tetragonal Ba1 Cu2 Ge1 Sn1 (I4mm), ε_biax = -1.2% in the (001) plane / r2SCAN / unit-cell parameter a 4.446 Å / cell length c 10.98 Å / density ρ 6.973 g/cc / mean nearest-neighbor separation 2.699 Å / shortest Ba nearest-neighbour distance 3.407 Å / first-shell Ba bond distance (max.) 4.027 Å
Ni2RhAl4 (R-3m) / N12 / calculated band-gap energy 0.0 eV
Nb2Ni (Fmmm) / HISS / average volume per atom 15 Å3/atom
monoclinic Ge1 O5 Sc2 (C2/c), +2% strain applied along the [010] axis / PBEsol / strain energy per atom 2.751 meV per atom / σ (uniaxial, tension positive) 3.518 GPa
rosiaite-type PbSb₂O₆ / LAK / hole conductivity effective mass (directional harmonic mean) 0.704 mₑ
monoclinic Cu2 Hg1 S3 Sn1 Te1 (Cm), +5.4% [001]/[010] shear strain / PBEsol / mean nearest-neighbor separation 2.369 Å / shortest S nearest-neighbour distance 2.256 Å / first-shell S bond distance (max.) 2.612 Å
monoclinic Mo1 Se4 Zr1 (P2/m) / optPBE-vdW / calculated band-gap energy 0.0 eV
monoclinic Au4 Cu3 Mn2 (C2/m) / HSE06 / average volume per atom 15 Å3/atom
Mg2Cu (P-3m1), on the lattice of Al2Cu / MS1 / N(E) within ~0.2 eV of EF 0.316 states/eV per atom
cubic F3 Sb1 (Fm-3m) / PBEsol / average volume per atom 11 Å3/atom [measured: F3 Sb1 (Ama2): volume 16.76 Å³/atom (diffraction)]
orthorhombic Co1 Ge1 Mo1 (Pnma), at 6 GPa / LDA / N(E) within ~0.4 eV of EF 0.895 states/eV per atom
SiSe2 (P-3m1) / LDA / absorption edge at α = 10 μm⁻¹ 1.839 eV / reflectance at 589 nm 34.04 % / refractive index at 589 nm 3.691 / optical constant k at λ = 589 nm 0.615 / refractive index at 193 nm 1.928 / optical constant k at λ = 193 nm 2.772